Computed values

beta-CdH2O2, (0001) biaxial strain, ε = -1% | HSE06@PBE | calculated band gap 3.36 eV [observed: CdH2O2 (P-3m1): band gap = 4.45 eV (nanostructure, 40 nm, optical absorption)]
Al2In2N3P (Pmm2, orthorhombic), uniaxial strain ∥ [100]: +3% | PBE+D4 | density of states within about 0.2 eV of the Fermi level 0.058 states/eV per atom
paraelectric SbSI (Pnma), +2.4% uniaxial strain along [010], other dimensions held | r2SCAN+D3(BJ) (remark: doubtful: the result may have an error that comes from the set-up or the analysis) | mean electron mass 0.38 electron masses
CuAu-ordered AlGaN2 | DFT (LDA) | static permittivity 9.1
AsNb6P5 (C2, monoclinic), uniaxial strain ∥ [100]: +1% | DFT (LDA) | calculated band gap 0.00 eV
wurtzite GaSb (P63mc) | DFT (LDA) (remark: without LO-TO splitting) | top optical phonon 231 cm⁻¹ [observed: GaSb (F-43m): highest zone-centre phonon = 226 cm⁻¹ (by Raman scattering, on a bulk sample)]
AgBa2Co3O6 (Fmmm, orthorhombic) | PBE+U | volume 15.1 Å³ per atom
InN3SiZn (Cc, monoclinic), (001) biaxial strain, ε = +2.4% | DFT (r2SCAN) | lattice constant a 9.983 Å | lattice constant b 5.776 Å | lattice constant c 5.090 Å | density 5.665 g/cm³ | mean distance to the nearest neighbour 1.866 Å | shortest distance from In to its first shell of neighbours 2.145 Å
BaO6Ru2Sr (Amm2, orthorhombic) | DFT (PBE) | volume 12.9 Å³ per atom
AlAs3GaIn (Fdd2, orthorhombic) | hybrid DFT (HSE06) | calculated band gap 1.39 eV
KO3SrV (Cmce, orthorhombic) | PBE+U | energy of formation -2.48 eV per atom
CoNiPd2 (P-6m2, hexagonal) | EAM (force field) | lowest optical phonon at the zone centre (negative if imaginary) 61.03 cm⁻¹
CHfN2Zr2 (P-3m1, trigonal) | DFT (r2SCAN) | volume 12.3 Å³ per atom
CaGe2Ni2 (I4/mmm, tetragonal) | DFT (PBE) | density of states within about 0.2 eV of the Fermi level 0.635 states/eV per atom
K4P2Zn (R-3m, rhombohedral), (0001) biaxial strain, ε = +4.5% | DFT (PBEsol) | energy relative to the unstrained cell 15.52 meV/atom | mean in-plane stress, positive in tension 1.523 GPa
NaNbS3 (R3c, rhombohedral) | DFT (PBEsol) | hole mass (harmonic mean over directions) 0.811 m_e
Cu3PTe4 (I-42m, tetragonal), (100) biaxial strain, ε = +2% | DFT (r2SCAN) | density of states within about 0.2 eV of the Fermi level 0.171 states/eV per atom | energy relative to the unstrained cell 4.342 meV/atom | mean in-plane stress, positive in tension 1.367 GPa
NbReS2Se2 (P-6m2, hexagonal) | rev-vdW-DF2 | volume 19.8 Å³ per atom
InGaAsSb (Pmm2), +0.75% biaxial strain in the (001) plane | DFT (PBEsol) | volume 28.6 Å³ per atom
Al4Ni3Pt (P4/mmm, tetragonal), (001) biaxial strain, ε = +1.6% | revPBE (remark: doubtful: it includes the strain energy of another functional's geometry) | energy relative to the unstrained cell 0.267 meV/atom
AgIn (C2/m, monoclinic), (001) biaxial strain, ε = +3% | DFT (r2SCAN) | density of states within about 0.2 eV of the Fermi level 0.322 states/eV per atom | mean Fermi velocity 12.17 10⁵ m/s | mean in-plane stress, positive in tension 2.131 GPa
lanthanum vanadium trioxide (LaVO3) (Imma, orthorhombic) | DFT (PBE) | net moment 0.40 μB per atom
AlInSb2 (P3m1, trigonal), -1.5% equibiaxial strain in (0001), other strain components zero | PET-OMAD-S (machine-learned potential) | energy relative to the unstrained cell 4.910 meV/atom | mean in-plane stress, positive in tension -1.705 GPa
BiMgMn2Sb (P3m1, trigonal) | optB88-vdW (remark: doubtful: it includes the strain energy of another functional's geometry) | energy of formation 0.41 eV per atom
FeGaO3 (R-3, rhombohedral) | DFT (PBEsol) | volume 9.9 Å³ per atom
Pt2CuAl2 (P3m1), on the lattice of Ni2CuAl2 | DFT (PBEsol) | density of states within about 0.2 eV of the Fermi level 0.399 states/eV per atom
HfSSe, isolated sheet | DFT (PBE) | hole mass (harmonic mean over directions) 0.217 m_e
AlB2-type BaGa2 | DFT (PBE) | density of states at the Fermi level 0.692 states/eV per atom | mean Fermi velocity 3.027 10⁵ m/s
Ba2H3NO6 (P-62m), +2% uniaxial strain along [0001] | PBE+D3(BJ) (remark: doubtful) | hole mass (harmonic mean over directions) 1.529 m_e
B2NSb (P-6m2, hexagonal), cell parameters taken from B2NAs | rev-vdW-DF2 | mean distance to the nearest neighbour 1.765 Å | mean distance from the Sb site to its 3 nearest neighbours 1.765 Å
ScInGa2S6 (P-3m1) | DFT (r2SCAN) | volume 20.9 Å³ per atom
aluminium nitride (AlN) (Fm-3m, cubic), -3% equibiaxial strain in (001), other strain components zero | MEAM (force field) | lowest optical phonon at the zone centre (negative if imaginary) 401.6 cm⁻¹